Calculated properties

We ran N12 on chalcopyrite zinc silicon phosphide (-1.6% biaxial strain parallel to (110)) and found that its electron effective mass is 0.36 m0. In the lab, unstrained ZnSiP2 (I-42d) shows an electron mass of 0.4 m_e (single crystal).
We ran GGA-PBEsol on PtPd3Ni4 in I4/mmm (-3% biaxial strain in the (001) plane) and found that its volume per atom is 12 Å3/atom.
When monoclinic LiCrS2 in C2/m, No. 12 (P = 3 GPa) is calculated with GGA-PBEsol, the longest Li bond length in the first coordination shell is 2.524 Å and the volume change is -3.981 %.
When tetragonal Pt8Zr in I4/mmm, No. 139 (lattice fixed to that of Pt8Al) is calculated with r2SCAN meta-GGA, the mean NN distance is 2.758 Å and the average distance from the Zr site to its 12 nearest neighbors is 2.761 Å.
We ran r2SCAN meta-GGA on monoclinic ordered Ge0.875Si0.125 in Cm, No. 8 (uniaxial strain ∥ [100]: +2.25%) and found that its volume per atom is 23 Å3/atom.
We ran AM05 on monoclinic NaO2I in C2/c, No. 15 and found that its hole effective mass mh* harmonically averaged over directions is 2.823 m0.
We ran HSE06 hybrid DFT on ilmenite NiTiO3 in R-3 and found that its formation enthalpy is -2.6 eV/atom. Experimentally, it has a formation enthalpy of -1202 kJ/mol, or -2.492 eV/atom (298 K, Kubaschewski's thermochemical tables).
We ran CAM-B3LYP on triclinic C5H5BrNO4Re in P-1, No. 2 (P = 3 GPa) and found that its theoretical minimum direct band gap is 7.102 eV.
When tetragonal MgPd2Ag in P4/mmm, No. 123 is calculated with MACE-MPA-0 (machine-learned potential), the formation enthalpy is -0.5 eV/atom.
When Tl6WO12 in R-3 (+6.75% shear strain between [11-20] and [0001]) is calculated with GGA-PBEsol, the median photon energy of the optical transitions is 3.806 eV, the strain energy Es is 8.964 meV per atom and the σ_shear is 3.135 GPa.
When trigonal Hf2CN4 in P-3m1, No. 164 (+1% biaxial strain parallel to (0001)) is calculated with DFT-LDA, the electron effective mass is 1.13 m0.
We ran GGA-PBEsol on tetragonal TiCoAgAl in I-4m2, No. 119 and found that its near-Fermi-level density of states (DOS, window half-width ≈ 0.2 eV) is 0.916 states/eV per atom and its ⟨vF⟩ is 2.262 10⁵ m/s.